Simulation summary

Ga8P7Sb (Cm, no. 8) (+1.5% uniaxial strain along [010]) was studied in PET-OMat-S (machine-learned potential), where its volume per atom equals 22 A^3/atom.

NbZr2HfO8 (P-4m2, no. 115) was studied in PET-OMat-S (machine-learned potential), where its lowest zone-center optical phonon frequency (negative if imaginary) equals 14.51 1/cm.

Experiment gives unstrained LiC (Immm) a volume of 11.99 Å³/atom (diffraction). LiC (Immm) (+4.5% biaxial strain in the (001) plane) was studied in PBE+D3, where its volume per atom equals 12 A^3/atom.

WNbO5 (Pmmm, no. 47) was studied in PET-OMat-S (machine-learned potential), where its volume per atom equals 14 A^3/atom.

Within SevenNet-l3i5 (machine-learned potential), AlVO4 (P63mc) (remark: without LO-TO splitting) is found to have a highest-frequency Γ mode without LO–TO splitting of 1022 1/cm.

Within WC, ZnPdMn2 (P4/mmm, no. 123) is found to have a theoretical band-gap energy of 0.0 eV.

ZnMnOS (P3m1, no. 156) (-2.25% uniaxial strain along [0001], other dimensions held) was studied in SevenNet-l3i5 (machine-learned potential) (remark: without LO-TO splitting), where its highest-frequency Γ mode without LO–TO splitting equals 412 1/cm.

ZrHfO4 (P21212) was studied in DFT-r2SCAN, where its crystallographic density Dx equals 7.509 g/cm^3, its average nearest-neighbour interatomic distance equals 2.039 Å, its cell parameter a equals 4.933 Å, its length of lattice vector b equals 5.223 Å, its lattice parameter c equals 5.728 Å and its ⟨dNN⟩ (Hf site, 6-fold coordination) equals 2.088 Å.

Nb2SrBaO6 (P4/mmm, no. 123) was studied in MACE-MPA-0 (machine-learned potential), where its B0 equals 163 GPa.

HfSnS4 (P-3m1) (+0.8% biaxial strain in the (0001) plane) was studied in GW (G0W0 from PBE), where its theoretical band-gap energy equals 1.8 eV.

CrMo3N4 (P-3m1, no. 164) (+1.6% uniaxial strain along [1-100], other dimensions held) was studied in DFT-PBEsol, where its average nearest-neighbour interatomic distance equals 2.115 Å, its shortest N nearest-neighbour distance equals 2.039 Å and its longest N–X distance (X = first-shell neighbor) equals 2.166 Å.

Within r2SCAN+D3(BJ), BiSbS3 (Immm, no. 71) (at 4 GPa) is found to have a volume per atom of 23 A^3/atom.